First-principles data

Within DFT (LDA), Au$_2$InGa$_2$(0001) (space group P6$_3$/mmc, No. 194) (thickness t = 6.4 Å) (remark: doubtful: the k-mesh, or the interpolation on it, may be too coarse) is found to have a WF of 4.34 eV.
A free-standing 2D crystal of HfSTe (space group P3m1, No. 156) (layer count 1) was studied in rVV10, where its D(E) averaged from about 0.2 eV below to about 0.2 eV above E$_F$ equals 0.224 states/eV per atom.
Within DFT-r2SCAN, WMoC (space group Pna2$_1$, No. 33) is found to have a D(E) averaged from about 0.4 eV below to about 0.4 eV above E$_F$ of 0.505 states/eV per atom.
Within DFT-PBE, Sb substituting for Te in sphalerite-type CdTe (site fraction 1/16) is found to have a substitutional energy of 1.54 eV.
A sheet of Sn2SeS3 (space group P-3m1) (3 layers) was studied in PBE+D3(BJ), where its electron affinity equals 5.24 eV.
Within AM05, MoCo (space group P4/mmm) (remark: doubtful: it includes the strain energy of another functional's geometry) is found to have an E$_f$ of 0.00 eV per atom.
In experiments on SrZrO3 (Pnma), the volume is 13.79 Å³/atom (diffraction). SrZrO3 (space group Pnma) was studied in MACE-MPA-0 (machine-learned potential), where its mean atomic volume equals 14.4 A^3/atom.
In the lab, TaS2 (P63/mmc) shows a formation enthalpy of -354 kJ/mol (powder, Kubaschewski's thermochemical tables). Within DFT-r2SCAN, 2H-TaS$_2$ (remark: doubtful: it includes the strain energy of another functional's geometry) is found to have an E$_f$ of -1.20 eV per atom.
Co substituting for Fe in TiFe (space group Pm-3m) (12.5% Co) was studied in DFT-PBE, where its D(E) averaged from about 0.4 eV below to about 0.4 eV above E$_F$ equals 0.474 states/eV per atom, its near-E$_F$ spin polarization equals 20.44 %, its net spin magnetic moment per cell equals 0.775 μB and its largest local spin magnetic moment μ$_{spin}$ equals 0.657 μB.
IrSbTe(010) (space group Pca2$_1$, No. 29) (thickness t = 12.8 Å) was studied in DFT-r2SCAN, where its electron affinity equals 4.51 eV.
Within DFT-PBE, rock-salt NbC(001) (thickness t = 13.4 Å) is found to have a D(E) averaged from about 0.2 eV below to about 0.2 eV above E$_F$ of 0.345 states/eV per atom.
Within DFT-PBEsol, GdYN$_2$(110) (space group P4/mmm, No. 123) (thickness t = 9.8 Å) is found to have a WF of 2.90 eV.